Calculated properties

Calculations on tetragonal AsO25Ta9 (I-4, tetragonal) with DFT (r2SCAN) yield a calculated band gap of 3.3 eV.
Calculations on orthorhombic Na3O4V (Pmn2_1, orthorhombic) with hybrid DFT (HSE06) yield a calculated band gap of 5.8 eV.
Calculations on BeInF3 (Pbcm) with r2SCAN+rVV10 yield a calculated band gap of 2.9 eV.
With DFT (r2SCAN), we obtain for trigonal GaH2O6P2Rb (P-3m1, trigonal) a calculated band gap of 5.0 eV.
With DFT (r2SCAN), we obtain for tetragonal BaCuLaO4 (I4mm, tetragonal) a calculated band gap of 0.7 eV.
Calculations on InNZr2 MAX phase with DFT (r2SCAN) yield a calculated band gap of 0.0 eV.
Calculations on orthorhombic Lu2S3 (Pnma, orthorhombic) with hybrid DFT (HSE06) yield a calculated band gap of 1.5 eV. Experimentally, Lu2S3 (R-3c) has a band gap of 3.44 eV (295 K, optical absorption edge).
With DFT (r2SCAN), we obtain for Pb4PtTi3O12 (I4mm) a calculated band gap of 2.1 eV.